Simulation summary

HSE06 run on Sn₂GePb (space group I4̄2d, No. 122) finished: electronic DOS in a window of about ±0.2 eV centered on the Fermi energy = 0.037 states/eV per atom
HSE06 run on Zr4FeNiSb2 (space group Pm), on the lattice of Zr4FeNiAs2 finished: electronic DOS in a window of about ±0.2 eV centered on the Fermi energy = 0.520 states/eV per atom
PET-OMAD-S+D3(BJ) (machine-learned potential) run on SiHBr₃ (space group P6₃, No. 173) (remark: doubtful: it relaxed to a cell whose proportions differ from the given one's by over 8%) finished: volume = 26.6 Å3/atom
revM11 run on SnTeS₄ (space group P1̄, No. 2), +1% biaxial strain in the (100) plane, other dimensions held finished: calculated Eg^dir = 6.168 eV
evGW@r2SCAN run on Sn2Ge5Se3Te4 (space group Cm), +2% biaxial strain in the (100) plane finished: calculated bandgap energy = 0.20 eV
HSE06 run on Ni-In compound Ni₅In₂ (space group Cccm, No. 66), +3% biaxial strain in the (001) plane finished: volume = 13.8 Å3/atom
r²SCAN run on Hf-Au compound HfAu₂ (space group I4/mmm, No. 139) finished: volume = 18.3 Å3/atom
PBEsol run on Cu2HgSnS2Te2 (space group Fmm2) finished: electronic DOS in a window of about ±0.2 eV centered on the Fermi energy = 0.118 states/eV per atom
LDA run on Pd₂CrTe₄ (palladium chromium telluride) (space group C2/m, No. 12), spins up-down-up-down finished: maximum atom-resolved spin moment = 2.234 Bohr magnetons, magnetic energy difference ΔE vs. the FM-start calculation = 31.96 meV per Cr atom
B1WC run on GeSb₆S₁₀ (space group R3̄m, No. 166) finished: calculated Eg^dir = 0.947 eV
LDA run on Na₂HgSnS₂Te₂ (space group Fmm2, No. 42) finished: electronic DOS in a window of about ±0.2 eV centered on the Fermi energy = 0.099 states/eV per atom
PET-OMat-S (machine-learned potential) run on RuPdCo (space group P3m1) finished: lowest zone-center optical phonon frequency (negative if imaginary) = 62.86 cm⁻¹
PBEsol run on ordered Rb₀.₅Li₀.₅O₃ (space group C2/m, No. 12) finished: electronic DOS in a window of about ±0.2 eV centered on the Fermi energy = 1.341 states/eV per atom
r²SCAN run on La-Y compound LaY₄ (space group R3̄m, No. 166) finished: bulk modulus B = 35 GPa
v2-sregTM run on ordered Zr₀.₅Ti₀.₅Te₂ (space group P2/m, No. 10), -1% uniaxial strain along [001] (remark: doubtful) finished: electronic DOS in a window of about ±0.2 eV centered on the Fermi energy = 0.332 states/eV per atom
EAM (force field) run on Ti-Au-Al compound TiAuAl (space group P6₃/mmc, No. 194), +1.5% biaxial strain in the (10-10) plane, other dimensions held finished: E(ε) − E(0) = 5.047 meV per atom, avg. in-plane stress (+ = tension) = 2.949 GPa
PET-OMat-S (machine-learned potential) run on Lu-Ni-In compound Lu₆NiIn₂ (space group P6̄2m, No. 189) finished: lowest zone-center optical phonon frequency (negative if imaginary) = 47.67 cm⁻¹
HSE06 run on RbMnBiCl₆ (rubidium manganese bismuth chloride) (space group P312, No. 149), on the lattice of CsMnBiCl6 finished: maximum atom-resolved spin moment = 4.566 Bohr magnetons
HSE06+D3(BJ) run on C₈H₈O₂Te₂ (space group P1̄, No. 2), at 6 GPa finished: electronic DOS in a window of about ±0.4 eV centered on the Fermi energy = 0.065 states/eV per atom
mBEEF run on Zr₄Ti₂BSb₂ (space group Amm2, No. 38), +2% biaxial strain in the (100) plane finished: electronic DOS in a window of about ±0.2 eV centered on the Fermi energy = 0.410 states/eV per atom
HSE06 run on Ta-Nb-Fe-Ir compound Ta₂Nb₄FeIr (space group Pm, No. 6), on the lattice of Ta2V4FeIr finished: calculated bandgap energy = 0.00 eV
GAM run on LaBiCu2O4 (space group P-3m1) finished: Debye temperature from elastic wave velocities = 259.7 K
RPA@r2SCAN run on Mg₂FeH₆ (dimagnesium iron hexahydride) (space group Fm3̄m, No. 225) finished: enthalpy of formation = -0.28 eV/atom; vs lab value: formation enthalpy -0.2674 eV/atom
rev-vdW-DF2 run on tetragonal BiOBr (space group P4/nmm), -4.5% biaxial strain in the (001) plane, other dimensions held finished: calculated bandgap energy = 2.42 eV; vs lab value: unstrained BiOBr (P4/nmm): band gap 2.83 eV (powder, diffuse reflectance)